Calculated properties

We ran HSE06 on ZrNF in R-3m and found that its calculated minimum direct band gap is 3.42 eV.
When KMgH2F in P4/mmm, #123 is calculated with HSE06, the calculated minimum direct band gap is 4.92 eV.
When BaCu2Se2 in I4/mmm, #139 is calculated with HSE06, the calculated minimum direct band gap is 1.22 eV. As measured, BaCu2Se2 (Pnma) has a band gap of 1.63 eV (diffuse reflectance).
When NaReN2 in P-6m2, #187 is calculated with HSE06, the calculated minimum direct band gap is 2.64 eV.
When CsCuCdS2 in I-4m2, #119 is calculated with HSE06, the calculated minimum direct band gap is 2.40 eV.
When CsInF2 in C2/c, #15 is calculated with HSE06, the calculated minimum direct band gap is 3.46 eV.
We ran HSE06 on NaCa2ScO4 in Fmm2, #42 and found that its calculated minimum direct band gap is 5.64 eV.
When LaTeCl in Pnma, #62 is calculated with HSE06, the calculated minimum direct band gap is 1.54 eV.
We ran r2SCAN on Be2ThTe2Se2 in Cccm and found that its calculated minimum direct band gap is 0.95 eV.
When ThZnSbP in P3m1, #156 is calculated with HSE06, the calculated minimum direct band gap is 1.80 eV, the crystal density is 6.75 g/cc and the ΔE vs. competing phases is 174 meV per atom.
We ran HSE06 on KReP2 in P63/mmc and found that its calculated minimum direct band gap is 1.42 eV.
We ran HSE06+D3 on Sr3Pb5TeBr14 in Cm, #8 and found that its calculated minimum direct band gap is 3.09 eV and its crystal density is 6.11 g/cc.
When NaSbSe2 in Pc, #7 is calculated with HSE06, the calculated minimum direct band gap is 0.91 eV. Experimentally, NaSbSe2 (Fm-3m) has a band gap of 1.3 eV (298 K, approximate).
We ran HSE06 on CaCdSn2O6 in R3 and found that its calculated minimum direct band gap is 3.64 eV, its crystal density is 6.12 g/cc and its ΔE vs. competing phases is -1 meV per atom.
We ran r2SCAN+D3 on Cl in Cmce, #64 and found that its calculated minimum direct band gap is 2.61 eV.
We ran HSE06 on CaZn(SeCN)4 in P-1, #2 and found that its calculated minimum direct band gap is 4.41 eV.
When AgSbI4 in Imma, #74 is calculated with HSE06, the calculated minimum direct band gap is 1.98 eV.
When Rb2HgO2 in I4/mmm, #139 is calculated with HSE06, the calculated minimum direct band gap is 3.64 eV, the crystal density is 5.37 g/cc and the ΔE vs. competing phases is -233 meV per atom.
When SrGa2As2 in R-3m, #166 is calculated with HSE06, the calculated minimum direct band gap is 0.20 eV.
We ran HSE06 on Tl6Si2O7 in R-3, #148 and found that its calculated minimum direct band gap is 3.17 eV.
We ran r2SCAN on Ba3TeO6 in R-3, #148 and found that its calculated minimum direct band gap is 4.40 eV.
When TiO2 in Fd-3m, #227 is calculated with HSE06, the calculated minimum direct band gap is 3.33 eV. Measurements on TiO2 (anatase, I41/amd) find a smallest direct gap of 3.98 eV (experiment quoted from earlier work).
We ran HSE06 on La2NCl3 in Ibam, #72 and found that its calculated minimum direct band gap is 4.47 eV.
We ran HSE06 on NaCuSe in P4/nmm, #129 and found that its calculated minimum direct band gap is 1.19 eV and its crystal density is 4.80 g/cc.